Calculated properties

BaMnSb [P4/nmm] by SevenNet-0 (machine-learned potential) (remark: not the ground state; without LO-TO splitting) -> highest zone-center phonon frequency 151 cm⁻¹
AuCu3-type uranium trialuminide by HSEsol (remark: not the ground state; doubtful; without LO-TO splitting) -> highest zone-center phonon frequency 273 cm⁻¹
NaLiV2S4 [P-3m1] by rVV10 (remark: without LO-TO splitting) -> highest zone-center phonon frequency 428 cm⁻¹
Ga5N3PAs [Imm2] by PET-MAD-S 1.6 (machine-learned potential) (remark: without LO-TO splitting) -> highest zone-center phonon frequency 586 cm⁻¹
RhCoHgAl [F-43m] by GGA-PBEsol (remark: without LO-TO splitting) -> highest zone-center phonon frequency 245 cm⁻¹
MoAu3 [R-3m] by MACE-MPA-0 (machine-learned potential) (remark: without LO-TO splitting) -> highest zone-center phonon frequency 162 cm⁻¹
MgNi5 [P-62m] by MACE-MPA-0 (machine-learned potential) (remark: without LO-TO splitting) -> highest zone-center phonon frequency 303 cm⁻¹
Ta2WSi2C5 [P3m1] by PET-OMat-S (machine-learned potential) (remark: without LO-TO splitting) -> highest zone-center phonon frequency 764 cm⁻¹
Ni2CuGa [P4/mmm] by WC (remark: without LO-TO splitting) -> highest zone-center phonon frequency 304 cm⁻¹
Ce2FeGe4 [Amm2] by PET-OMat-S (machine-learned potential) (remark: without LO-TO splitting) -> highest zone-center phonon frequency 286 cm⁻¹
InB4Sb5 [Imm2] by PET-OMat-S (machine-learned potential) (remark: without LO-TO splitting) -> highest zone-center phonon frequency 568 cm⁻¹
tetragonal CsO2 [I4/mmm], +2.4% biaxial strain in the (001) plane by optB88-vdW (remark: without LO-TO splitting) -> highest zone-center phonon frequency 1113 cm⁻¹ [experiment: unstrained CsO2 (I4/mmm): highest zone-centre phonon = 1134 cm⁻¹ (powder, 295 K, Raman)]
Pb2ScBiO6 [Fm-3m] by SevenNet-0 (machine-learned potential) (remark: without LO-TO splitting) -> highest zone-center phonon frequency 772 cm⁻¹
VNi5As [P4/mmm] by r²SCAN (remark: without LO-TO splitting) -> highest zone-center phonon frequency 299 cm⁻¹
Sr2CuZn2Sb3 [P63/mmc] by MACE-MPA-0+D3(BJ) (machine-learned potential) (remark: without LO-TO splitting) -> highest zone-center phonon frequency 176 cm⁻¹
NiPtBi2O8 [P2/m] by PET-OMat-S (machine-learned potential) (remark: without LO-TO splitting) -> highest zone-center phonon frequency 642 cm⁻¹